According to PBEsol, Ti2NiAg [P4/mmm] (on the lattice of Sc2NiAg) has a c-axis unscreened plasma energy of 3.457 eV, an orientation-averaged ρλ product of 8.956 10⁻¹⁶ Ω m², an in-plane ρλ product of 7.884 10⁻¹⁶ Ω m² and a ρλ figure of merit for c-axis transport of 12.30 10⁻¹⁶ Ω m². According to vdW-DF2, tetragonal ruthenium gallium phosphide Ru2GaP [P4/mmm] has a DOS within ~0.2 eV of EF of 0.268 states/eV per atom, a ⟨vF⟩ of 6.702 10⁵ m/s, a Voigt–Reuss–Hill shear modulus of 46.80 GPa, a Hill-averaged Young's modulus of 128.1 GPa, a second-order elastic constant C11 of 331.1 GPa and a second-order elastic constant C12 of 67.93 GPa. According to OFR2, hexagonal titanium zirconium carbide Ti2ZrC [P6_3/mmc] has a calculated energy band gap of 0.00 eV. At the HSE12s level, B20 CoSi [P213] (+2.4% uniaxial strain along [110]) shows a calculated energy band gap of 0.00 eV. At the TASK level, monoclinic InGa2Al3As4Sb2 [Cm] shows a calculated minimum direct energy gap of 1.068 eV. At the TASK level, LuTaO4 [P2/c] (+0.8% uniaxial strain along [010]) shows a calculated minimum direct energy gap of 5.613 eV. According to HISS+SOC, tetragonal Ga4As2PSb [I-4] has a calculated minimum direct energy gap of 1.468 eV. At the r2SCAN level, rhombohedral K2H6SiO6 [R-3] shows an electron effective mass of 0.46 m₀. According to vdW-DF2, monoclinic LaNiAl intermetallic [C2/m] (remark: doubtful: it includes the strain energy of another functional's geometry) has a formation energy from the elements of -0.51 eV/atom. At the LDA (VWN) level, monoclinic CaEuSn4 intermetallic [P2/m] shows a net magnetic moment μ of 1.16 μ_B/atom. At the r2SCAN level, cubic Hf6NiPt intermetallic [Pm-3] shows a theoretical density of 14.36 g/cm³, a ⟨dNN⟩ of 2.743 Å, an a of 5.350 Å and a mean distance d_avg of the 14 nearest atoms from the Hf site of 3.109 Å. According to r2SCAN, tetragonal AuPd2In intermetallic [P4/mmm] has a theoretical density of 13.11 g/cm³, a ⟨dNN⟩ of 2.836 Å, an a of 4.139 Å, a lattice constant c of 3.879 Å and a mean distance d_avg of the 12 nearest atoms from the Pd site of 2.866 Å. According to r2SCAN, triclinic Ba4Si2Se3S5 [P1] (remark: doubtful) has a mh* (harmonic average over directions) of 0.580 m₀. According to MACE-MPA-0 (machine-learned potential), trigonal hafnium zirconium tantalum nitride Hf2ZrTaN4 [P3m1] has a lowest optical phonon frequency at Γ (imaginary shown as negative) of 86.52 1/cm. According to HSE06, monoclinic Na3RbAg2Bi2 intermetallic [Pm] (remark: without LO-TO splitting) has a top zone-centre optical mode of 171 1/cm. At the PET-OMat-S (machine-learned potential) level, hexagonal tin iron germanide SnFe3Ge2 [P6/mmm] shows a lowest optical phonon frequency at Γ (imaginary shown as negative) of 72.38 1/cm. According to WC, hexagonal barium silicide BaSi2 [P6_3mc] has a DOS within ~0.2 eV of EF of 0.204 states/eV per atom. At the LDA level, cubic Co3Al intermetallic [Fm-3m] shows a calculated energy band gap of 0.00 eV. At the HISS level, Fr2MnI4Cl2 [I4/mmm] shows a net magnetic moment μ of 0.33 μ_B/atom. At the HSE06 level, rhombohedral LaAgGa2 intermetallic [R-3m] shows a calculated energy band gap of 0.00 eV. At the PBEsol level, trigonal BaInBi intermetallic [P3m1] shows a second-order elastic constant C13 of 24.14 GPa, a second-order elastic constant C33 of 32.03 GPa, a second-order elastic constant C44 of 24.46 GPa, a Poisson's ratio (Voigt–Reuss–Hill average) of 0.300, a polycrystalline longitudinal sound velocity of 2.667 km s⁻¹ and an aggregate shear-wave velocity VS of 1.425 km s⁻¹. At the MACE-MPA-0 (machine-learned potential) level, orthorhombic TaNb3AsBi3 [Pmm2] (+2.4% uniaxial deformation along [010], cell otherwise fixed) (remark: without LO-TO splitting) shows a top zone-centre optical mode of 180 1/cm. At the MACE-MPA-0 (machine-learned potential) level, tetragonal Al2CO [P-4m2] shows a V/N of 11.3 Å3/atom. According to HSE06, rutile-type ZrO2 ((001) biaxial strain, ε = +2%) has a calculated minimum direct energy gap of 5.110 eV. In experiments on unstrained ZrO2 (monoclinic, P21/c), the smallest direct gap is 5.3 eV (electron energy loss spectroscopy).